Simulation summary

WFe in Cmmm, +1% strain applied along the [001] axis; GGA-PBEsol; a 3.115 Å; lattice parameter b 4.183 Å; c-axis length 4.121 Å; ρ 14.83 g/cm^3; average distance from each atom to its closest neighbor 2.583 Å; shortest Fe–X distance (X in the first shell) 2.583 Å
FePd3Pb2Sb2 in Cmc21; GGA-PBE; a 8.242 Å; lattice parameter b 7.044 Å; c-axis length 11.62 Å
Sb$_{3}$GaO$_{4}$S$_{2}$ in Amm2, pressurized to 8 GPa; GGA-PBEsol; a 5.020 Å; lattice parameter b 5.025 Å; c-axis length 11.06 Å; ρ 6.701 g/cm^3; average distance from each atom to its closest neighbor 2.232 Å; avg. NN distance at the Ga site (4 neighbors) 2.022 Å
Ti$_{3}$P$_{2}$S$_{3}$ in P$\bar{6}$2m, -1.5% (0001) biaxial strain; GGA-PBE; a 6.691 Å; c-axis length 3.423 Å; ρ 3.775 g/cm^3; average distance from each atom to its closest neighbor 2.419 Å; shortest P–X distance (X in the first shell) 2.668 Å; longest P–X distance (X = first-shell neighbor) 2.668 Å
LiFeRhO$_{4}$ in Imma; PBE+U; a 5.961 Å; lattice parameter b 6.119 Å; c-axis length 8.441 Å
PtPdSi$_{2}$ in Pmn2$_{1}$; LDA; a 3.527 Å; lattice parameter b 5.542 Å; c-axis length 5.956 Å; ρ 10.20 g/cm^3; average distance from each atom to its closest neighbor 2.415 Å; shortest Pd–X distance (X in the first shell) 2.408 Å
SnGe$_{3}$Si$_{2}$N$_{8}$ in Pm; GGA-PBEsol; a 7.908 Å; lattice parameter b 3.073 Å; c-axis length 8.036 Å; ρ 4.895 g/cm^3; average distance from each atom to its closest neighbor 1.799 Å; angle between the a and c axes of the conventional cell 118.7 °
MnP-type palladium monogermanide, -0.75% strain applied along the [001] axis; GGA-PBE; a 5.874 Å; lattice parameter b 3.581 Å; c-axis length 6.300 Å; ρ 8.976 g/cm^3; average distance from each atom to its closest neighbor 2.521 Å; shortest Ge–X distance (X in the first shell) 2.521 Å; vs observed: PdGe (Pnma): a = 5.782, b = 3.481, c = 6.259 Å (diffraction, on the paper's own axes)
ZrTiN$_{2}$ in P4/mmm, -1% strain applied along the [001] axis; GGA-PBEsol; a 3.120 Å; c-axis length 4.351 Å; ρ 6.550 g/cm^3; average distance from each atom to its closest neighbor 2.176 Å; shortest Ti–X distance (X in the first shell) 2.176 Å; longest Ti–X distance (X = first-shell neighbor) 2.206 Å
Sn$_{6}$S$_{5}$Se in Amm2, pressurized to 1 GPa; GGA-PBEsol; a 12.14 Å; lattice parameter b 4.045 Å; c-axis length 11.22 Å; ρ 5.736 g/cm^3; average distance from each atom to its closest neighbor 2.611 Å
Mg$_{3}$ZnO$_{4}$ in P4/mmm, pressurized to 5 GPa; GGA-PBEsol; a 2.963 Å; c-axis length 8.369 Å; ρ 4.572 g/cm^3; average distance from each atom to its closest neighbor 2.083 Å; shortest O–X distance (X in the first shell) 2.070 Å; longest O–X distance (X = first-shell neighbor) 2.115 Å
wurtzite zinc monoselenide, +1% (0001) biaxial strain; GGA-PBEsol; a 4.014 Å; c-axis length 6.490 Å; ρ 5.294 g/cm^3; average distance from each atom to its closest neighbor 2.446 Å; shortest Zn–X distance (X in the first shell) 2.446 Å; longest Zn–X distance (X = first-shell neighbor) 2.451 Å; vs observed: unstrained ZnSe (wurtzite, P63mc): a = 3.98, c = 6.53 Å, density = 5.26 g/cm³ (300 K)
Gd4Pt15Pd in P4/mmm; PBE+U; a 4.116 Å; c-axis length 20.56 Å
GaAlNAs in P3m1, -1% biaxial strain in the (0001) plane; r²SCAN; a 3.547 Å; c-axis length 5.977 Å; ρ 4.734 g/cm^3; average distance from each atom to its closest neighbor 2.052 Å; shortest N–X distance (X in the first shell) 1.876 Å; longest N–X distance (X = first-shell neighbor) 1.876 Å
Ga$_{4}$PAs$_{3}$ in R3m, -4.5% strain applied along the [0001] axis; GGA-PBE; a 4.057 Å; c-axis length 37.62 Å; ρ 4.966 g/cm^3; average distance from each atom to its closest neighbor 2.404 Å; shortest As–X distance (X in the first shell) 2.424 Å; longest As–X distance (X = first-shell neighbor) 2.462 Å
HfNb$_{4}$C$_{2}$N$_{3}$ in R3m, pressurized to 4 GPa; GGA-PBEsol; a 3.119 Å; c-axis length 38.35 Å; ρ 9.498 g/cm^3; average distance from each atom to its closest neighbor 2.191 Å; shortest N–X distance (X in the first shell) 2.173 Å; longest N–X distance (X = first-shell neighbor) 2.247 Å
TaWCo4 in F-43m, spins ferromagnetic; GGA-PBE; a 6.675 Å; ρ 13.41 g/cm^3; average distance from each atom to its closest neighbor 2.492 Å
SiGe in P3m1, pressurized to 1 GPa; GGA-PBE; a 3.945 Å; c-axis length 12.94 Å; ρ 3.836 g/cm^3; average distance from each atom to its closest neighbor 2.398 Å; shortest Ge–X distance (X in the first shell) 2.416 Å; longest Ge–X distance (X = first-shell neighbor) 2.490 Å
Sn$_{2}$GeSiO$_{8}$ in Pmmm; GGA-PBEsol; a 3.008 Å; lattice parameter b 6.415 Å; c-axis length 6.520 Å; ρ 6.153 g/cm^3; average distance from each atom to its closest neighbor 1.908 Å; shortest O–X distance (X in the first shell) 1.812 Å
MgSn2ZnO4 in P4/nmm; PBE+D3(BJ); a 3.880 Å; c-axis length 15.60 Å; ρ 5.532 g/cm^3; average distance from each atom to its closest neighbor 2.068 Å; shortest O–X distance (X in the first shell) 1.999 Å; longest O–X distance (X = first-shell neighbor) 2.253 Å
Sn3GeO8 in Cmmm; GGA-PBEsol; a 6.613 Å; lattice parameter b 6.640 Å; c-axis length 6.277 Å; ρ 6.709 g/cm^3; average distance from each atom to its closest neighbor 1.974 Å; shortest Sn–X distance (X in the first shell) 2.033 Å
YGe$_{2}$SbTe$_{5}$ in P3m1, pressurized to 1 GPa; rev-vdW-DF2; a 4.244 Å; c-axis length 17.08 Å; ρ 6.197 g/cm^3; average distance from each atom to its closest neighbor 2.964 Å; shortest Te–X distance (X in the first shell) 2.907 Å; longest Te–X distance (X = first-shell neighbor) 3.246 Å
NiPt$_{3}$GeSi$_{3}$ in Pm; GGA-PBE; a 5.546 Å; lattice parameter b 3.596 Å; c-axis length 6.005 Å; ρ 11.11 g/cm^3; average distance from each atom to its closest neighbor 2.421 Å; angle between the a and c axes of the conventional cell 90.56 °
SnGe$_{3}$O$_{8}$ in Immm; GGA-PBEsol; a 5.948 Å; lattice parameter b 6.345 Å; c-axis length 6.444 Å; ρ 6.345 g/cm^3; average distance from each atom to its closest neighbor 1.906 Å